Crystal  Space group  System  lab value  Method  Remark  Result
BaLaCuO₄  I4mm, no. 107  +3% biaxial strain in the (001) plane  -  DFT-HSE06  doubtful: it relaxed to a cell whose proportions differ from the given one's by over 8%  density of states within about 0.2 eV of the Fermi energy 0.237 states/eV per atom; E(ε) − E(0) 10.91 meV atom⁻¹; half-trace of the in-plane stress tensor (compression negative) 3.549 GPa
NbW₂  Fd3̄m, no. 227  -  -  DFT-HSE06  doubtful: it includes the strain energy of another functional's geometry  formation energy 0.12 eV atom⁻¹
HfTiSi  I4/mmm, no. 139  -  -  DFT-PBEsol  -  average volume per atom 16.7 Å³ per atom
SnZnS₂  P3̄m1, no. 164  -  -  TM  -  formation energy -0.46 eV atom⁻¹
Si₇C  P4̄m2, no. 115  at 5 GPa  -  rMS-RPBEl  -  average volume per atom 16.9 Å³ per atom
NaMgBiO₄  I4̄, no. 82  at 20 GPa  -  DFT-HSE06  -  min. optical phonon freq. at Γ (imag. as negative) 89.76 cm^-1
Mg₂ZnO₃  Cc, no. 9  -2.4% biaxial strain in the (001) plane  -  DFT-PBEsol  without LO-TO splitting  maximum zone-center phonon frequency (no LO-TO splitting) 568 cm^-1
CrCo₂  Immm, no. 71  -  -  DFT-PBEsol  -  average volume per atom 10.3 Å³ per atom
Na₂PbI₄  Cmmm, no. 65  +2.4% biaxial strain in the (001) plane, other dimensions held  -  DFT (LDA)  -  theoretical band-gap energy 2.72 eV
SnClBr₃  Cc, no. 9  on the lattice of PtClBr3  -  HSE06+D3(BJ)  -  theoretical band-gap energy 2.52 eV
CoAuNi  I4mm, no. 107  -  -  DFT-r2SCAN  -  average volume per atom 13.1 Å³ per atom
Cs₂SnCl₂Br₂  I4/mmm, no. 139  -  -  DFT (LDA)  -  average volume per atom 35.7 Å³ per atom
Li2InGaS3Se  P1  -  -  HSE06+BSE  -  RI at 589 nm (incl. excitons) 2.526
BaSrAg₂S₂Se  Cm, no. 8  at 3 GPa  -  HSE12  -  theoretical band-gap energy 2.20 eV
ZrS₃  P2₁/m, no. 11  -  -  DFT (LDA)  -  average volume per atom 19.6 Å³ per atom
chalcopyrite CuAlS₂  -  -1.5% biaxial strain in the (110) plane  unstrained CuAlS2 (I-42d): highest zone-centre phonon 446 cm⁻¹ (single crystal, 300 K, Raman scattering)  PET-OMAD-S (machine-learned potential)  without LO-TO splitting  maximum zone-center phonon frequency (no LO-TO splitting) 440 cm^-1